How well do first-principles methods describe InSe (R3m)?

Band gap. Calculations give 0.33 eV with DFT (PBE), 0.24 eV with optB86b-vdW, 0.32 eV with PBE+D3(BJ), 1.06 eV with HSE06 hybrid DFT, 1.05 eV with HSE06+D3(BJ), 0.73 eV with r2SCAN meta-GGA, 0.28 eV with PBE+rVV10L, 0.31 eV with PBE+D3, 0.73 eV with r2SCAN+D4, 1.10 eV with LAK, 0.89 eV with HSE06@PBE, 1.13 eV with HSE06+D3, 0.19 eV with DFT-LDA and 0.24 eV with PBEsol+D3(BJ). Experiment gives 1.32 eV (rhombohedral, indirect), 1.26 eV (γ, single crystal, 300 K, direct), 1.25 eV (γ, single crystal, 298 K, PL peak energy, exfoliated multilayer flake about 20 nm thick, photoluminescence) and 1.22 eV (modulated reflectance at room temperature).

Direct gap. Calculations give 1.13 eV with HSE06+D3, 1.05 eV with HSE06+D3(BJ), 1.06 eV with HSE06 hybrid DFT, 0.20 eV with DFT-LDA, 0.59 eV with SCAN, 0.28 eV with PBE+rVV10L, 0.24 eV with optB86b-vdW, 0.23 eV with rev-vdW-DF2, 0.19 eV with PBEsol+D3, 0.44 eV with TPSS, 0.31 eV with PBE+D3, 0.33 eV with DFT (PBE), 0.73 eV with r2SCAN meta-GGA and 0.89 eV with HSE03. Experiment gives 1.35 eV (smallest direct gap, rhombohedral).

Density. Calculations give 5.543 g/cm³ with PBE+D3(BJ) and 5.72 g/cm³ with HSE06+D3. In the lab it is 5.59 g/cm³ (rhombohedral).

Static dielectric constant. Calculations give 9.7 with HSE06+D3. Measurements give 10.3 (layered, in the basal plane, reflectivity), 7.8 (along c) and 10.9 (in the basal plane).

Highest zone-center phonon (calculated without LO-TO splitting). Calculations give 220.3 cm⁻¹ with PBE+D3, 237 cm⁻¹ with HSE06+D3, 166.3 cm⁻¹ with CHGNet 0.3.0+D3(BJ) (machine-learned potential), 224 cm⁻¹ with PBE+D3(BJ) and 212.6 cm⁻¹ with SevenNet-l3i5+D3(BJ) (machine-learned potential). In the lab it is 227 cm⁻¹ (gamma (layered), Raman) and 225 cm⁻¹ (γ (3R), single crystal, A1 nonpolar mode, Raman scattering).

Lattice constant c. Calculations give 24.82 Å with PBE+D3(BJ). Experiment gives 24.946 Å (γ-3R, single crystal), 24.961 Å (gamma polytype, rhombohedral, X-ray diffraction), 24.85 Å (rhombohedral) and 24.96 Å (rhombohedral, X-ray diffraction).